First-principles data

## Hg7Ag2 (space group P-31m, trigonal)
r2SCAN results
ρ: 13.19 g/cm³
mean nearest-neighbour (NN) spacing: 3.095 Å
cell length a: 5.402 Å
cell parameter along the c axis: 8.070 Å
avg. NN distance at the Hg site (12 neighbors): 3.194 Å

## TaVSSe3 (space group P3m1, trigonal)
r2SCAN+SOC results
DOS near E_F (about ±0.2 eV): 0.546 states/eV per atom
largest local magnetic moment (spin contribution): 1.366 μ_B
max. abs. orbital moment on a single atom: 0.033 μ_B

## gamma-glycine (C2H5NO2) (space group P31), at 1 GPa
MACE-MPA-0+D3(BJ) (machine-learned potential) results
volume: 7.9 Å³ per atom
lab value: C2H5NO2 (P31) at ambient pressure: volume 7.71 Å³/atom (100 K, diffraction)

## CoPt3 (space group I4/mmm, tetragonal)
PBEsol results
net magnetic moment μ: 0.67 μB/atom
lab value: Co0.25Pt0.75 (Pm-3m): saturation moment per atom 0.61 μB

## Ti4Ir2Co4NiPtAl4 (space group I-42m, tetragonal), ε_[001] = -2%, uniaxial
PBEsol results
net magnetic moment μ: 0.13 μB/atom

## LaNiO6Cl (space group P312, trigonal)
CHGNet 0.3.0 (machine-learned potential) results
remark: not the ground state
C44: 42.85 GPa
VRH Poisson's ratio: 0.378
longitudinal wave velocity of the polycrystalline aggregate: 6.203 km/s
transverse sound velocity v_t of the polycrystalline aggregate: 2.747 km/s
Debye temperature (elastic): 398.1 K

## Pt3Ni3PdSi2 (space group I-4m2, tetragonal), pressurized to 6 GPa
MS2 results
DOS near E_F (about ±0.2 eV): 0.728 states/eV per atom

## Zr3Se (space group Cmcm, orthorhombic)
optB88-vdW results
DOS near E_F (about ±0.2 eV): 0.646 states/eV per atom